Calculations on rhombohedral Al1 As1 Cd1 S1 [R3m, no. 160] with HSE yield an E_f of -0.73 eV/atom.
With r2SCAN+rVV10, we obtain for monoclinic Ba8 Bi4 O3 [C2, no. 5] an E_f of -1.80 eV/atom.
Calculations on orthorhombic Bi1 La1 Sn1 [Cmcm, no. 63] with vdW-DF-cx yield an E_f of -0.78 eV/atom.
With r²SCAN, we obtain for orthorhombic Ba1 F4 Na2 [Pnma, no. 62] (nonmagnetic calculation) an E_f of -3.40 eV/atom.
With GGA-PBEsol, we obtain for monoclinic O7 Sc2 Ti2 [C2/m, no. 12] an E_f of -3.35 eV/atom.
Calculations on cubic As1 Rh4 Zn3 [Im3̄m, no. 229] with r²SCAN yield an E_f of -0.48 eV/atom.
Calculations on monoclinic Ge2 Mg1 Ni2 Sc1 [P2₁/m, no. 11] (nonmagnetic calculation) with r²SCAN yield an E_f of -0.61 eV/atom.
With r²SCAN, we obtain for orthorhombic In4 Pt1 Y1 [Cmcm, no. 63] an E_f of -0.60 eV/atom.
Calculations on tetragonal O9 Sr1 Zr4 [P4/n, no. 85] with HSE yield an E_f of -3.44 eV/atom.
Calculations on rhombohedral Mg1 Ni4 O8 [R3m, no. 160] with r2SCAN+U yield an E_f of -1.13 eV/atom.
With r2SCAN+rVV10, we obtain for hexagonal Cl3 O6 Sm3 W1 [P6₃/m, no. 176] an E_f of -3.22 eV/atom.
Calculations on B2 YIr [Pm3̄m, no. 221] with r²SCAN yield an E_f of -0.86 eV/atom. Experiment gives YIr (Pm-3m) a formation enthalpy of -132 kJ/mol (powder, direct synthesis calorimetry at 1473 K).
Calculations on Sc3Co2Si3 [Cmcm] with r²SCAN yield an E_f of -0.80 eV/atom.
Calculations on tetragonal Mo1 Sc1 Si1 [P4/nmm, no. 129] with r²SCAN yield an E_f of -0.59 eV/atom.
With HSE, we obtain for Sc3AlO6 [Cmc21] an E_f of -3.51 eV/atom.
With r²SCAN, we obtain for La3Ga5GeO14 [P3] an E_f of -2.64 eV/atom.
Calculations on ullmannite-type IrSbSe with r²SCAN yield an E_f of -0.55 eV/atom.
With r²SCAN, we obtain for orthorhombic Al1 Cd1 Li2 [Pmma, no. 51] an E_f of -0.24 eV/atom.
With r²SCAN, we obtain for orthorhombic Mg2 S2 Se1 Zn1 [Cmc2₁, no. 36] an E_f of -1.37 eV/atom.
With r²SCAN, we obtain for B2 TaW an E_f of -0.10 eV/atom.
Calculations on cubic La3 Pd12 Zr1 [Im3̄m, no. 229] with r²SCAN yield an E_f of -0.82 eV/atom.
With r²SCAN, we obtain for tetragonal Cu1 In1 Si1 Te4 [I4̄, no. 82] an E_f of -0.25 eV/atom.
With r²SCAN, we obtain for triclinic Mn1 Sn3 [P1̄, no. 2] an E_f of 0.10 eV/atom.
With r²SCAN, we obtain for hexagonal Ca1 Cu2 Ga3 [P6/mmm, no. 191] an E_f of -0.34 eV/atom.
With r²SCAN, we obtain for hexagonal Ga3 Sn1 Sr2 [P6/mmm, no. 191] an E_f of -0.63 eV/atom.
Calculations on Al2Si2O7 [C2/c] with HSE yield an E_f of -3.02 eV/atom. In the lab, Al2Si2O7 (metakaolinite) shows a formation enthalpy of -792.7 kcal/mol (298 K).
With r2SCAN+rVV10, we obtain for orthorhombic Ag1 F3 Mg1 [Pnma, no. 62] an E_f of -2.80 eV/atom.
Calculations on orthorhombic Ge1 Ho1 Mn1 [Pnma, no. 62] with r²SCAN yield an E_f of -0.71 eV/atom.
Calculations on orthorhombic Co3 Ga8 Y3 [Immm, no. 71] with r²SCAN yield an E_f of -0.51 eV/atom.
Calculations on rhombohedral Cu1 Nb1 O3 [R3c, no. 161] with r2SCAN+U yield an E_f of -2.22 eV/atom.
Calculations on CsZnP [P63/mmc] with r2SCAN+rVV10 yield an E_f of -0.55 eV/atom.
Calculations on orthorhombic In4 La1 [Cmmm, no. 65] with r²SCAN yield an E_f of -0.46 eV/atom.